First-principles data

evGW0@r2SCAN predicts that CdMg3Te4 (space group Pmm2) has a theoretical band-gap energy of 3.3 eV. When CdMg3Te4 (alloy, F-43m) is measured, the band gap is 2.8 eV (film). DFT-r2SCAN gives Y₃AlSe₂ (space group C2/m) an electronic density of states near the Fermi level (within about 0.4 eV) of 0.244 states/eV per atom and a highest phonon frequency at q = 0 for the cell used in the calculation of 307.2 cm⁻¹. vdW-DF3-opt1 predicts that SiTe2 (space group Ibam) (-0.75% biaxial strain in the (001) plane) has a strain-induced change in total energy of 0.397 meV atom⁻¹ and a mean in-plane normal stress in the tension-positive convention of -0.259 GPa. DFT (LDA) predicts that AgLi₂LaP₂ (space group P3̄m1) (-3% uniaxial deformation along [0001]) has a strain-induced change in total energy of 6.588 meV atom⁻¹ and a uniaxial tensile stress (negative in compression) of -4.100 GPa. DFT-r2SCAN predicts that CaPb₂MoO₆ (space group C2/m) has a V/N of 14 Å³/atom. r2SCAN+SOC predicts that tungsten digermanide (WGe₂) (space group I4/mmm) has a V/N of 15 Å³/atom. DFT-r2SCAN gives CsFeF₆ (space group R3̄m) (remark: without LO-TO splitting) a maximum zone-center phonon frequency (no LO-TO splitting) of 682 cm⁻¹. DFT-PBEsol gives NbTiN (space group P31m) an electronic density of states near the Fermi level (within about 0.2 eV) of 0.469 states/eV per atom, a VRH shear modulus G of 124.6 GPa, a modulus of elasticity (Hill average) of 320.1 GPa, an elastic stiffness c11 of 418.2 GPa, an elastic stiffness c12 of 173.3 GPa and an elastic stiffness c13 of 154.0 GPa. DFT-r2SCAN predicts that ScPt2Ga (space group I4/mmm) has a resistivity–mean free path product in the basal plane of 56.68 10⁻¹⁶ Ω m² and a ρ0λ along c of 33.13 10⁻¹⁶ Ω m². rVV10 gives Zr2SnS6 (space group C2/m) a bulk modulus K of 36 GPa. DFT-r2SCAN gives VPdNi₂Ge₂ (space group P4mm) (under 15 GPa pressure) an electronic density of states near the Fermi level (within about 0.2 eV) of 0.782 states/eV per atom. HSE12s predicts that CuCd₂GaSe₄ (space group I4̄) has a frequency of the lowest Γ-point optical mode (negative values denote imaginary frequencies) of 53.38 cm⁻¹. DFT-r2SCAN predicts that Mg3Er (space group Fm-3m) has an electronic density of states near the Fermi level (within about 0.2 eV) of 1.462 states/eV per atom, a Fermi velocity averaged over the Fermi surface of 2.029 10⁵ m/s, a spin polarisation of the electronic states near the Fermi level of -74.62 % and a largest atomic spin magnetic moment of 2.800 μ_B. PET-MAD-S 1.6 (machine-learned potential) gives V5Zn (space group Cmmm) (on the lattice of V5Au) a frequency of the lowest Γ-point optical mode (negative values denote imaginary frequencies) of 105.0 cm⁻¹. DFT-r2SCAN predicts that MgAl₂SiO₆ (space group R3̄) has an εs of 10. DFT-r2SCAN gives Mg₂Zr₂Li (space group I4/mmm) a formation energy per atom of 0.2 eV atom⁻¹.